Computed values

compound & space group & case & experimental value & theory & remark & result \\
\hline
Sc$_{6}$Pt$_{4}$AlGa & C2/m, no. 12 & - & - & optB88-vdW & doubtful: it includes the strain energy of another functional's geometry & energy of mixing from Sc3Pt2Al and Sc3Pt2Ga in the Immm structure 0.762 meV/atom \\
Ge$_{2}$As$_{2}$Te$_{5}$ & P-3m1, no. 164 & uniaxial strain ∥ [11-20]: -2.25%, transverse dimensions constant & - & r2SCAN+rVV10 & - & energy relative to the unstrained cell 4.572 meV/atom; uniaxial stress, positive in tension -2.420 GPa \\
Hf$_{2}$GaAs$_{3}$ & P-4m2, no. 115 & - & - & BEEF-vdW & - & volume 18.9 Å³/atom \\
HgB2C8N8 & P-3m1 & +1.5% biaxial strain in the (0001) plane & - & HSE06+BSE & - & binding energy of the lowest direct exciton 2.113 eV; energy of the lowest bright exciton 5.501 eV; refractive index at 589 nm with excitons 1.630 \\
SnSi3 & P-4m2 & -3% uniaxial strain along [100] & - & SCAN & doubtful: the gap is so narrow that the bands may be crossed or inverted & computed smallest direct gap 0.376 eV \\
Hg$_{3}$CdS$_{2}$Se$_{2}$ & Cmm2, no. 35 & - & - & B1WC & doubtful: the run may have ended in a false, metastable or unconverged electronic or spin state & computed band gap 0.21 eV \\
PbSi$_{4}$C$_{5}$ & P3m1, no. 156 & - & - & LDA & doubtful: the gap is so narrow that the bands may be crossed or inverted & computed smallest direct gap 1.096 eV \\
ZnS & P3m1 & +2% biaxial strain in the (10-10) plane, other dimensions held & unstrained ZnS (F-43m): highest zone-centre phonon = 277 cm⁻¹ (Raman scattering at room temperature) & Stillinger-Weber (force field) & without LO-TO splitting & top optical phonon 457 cm-1 \\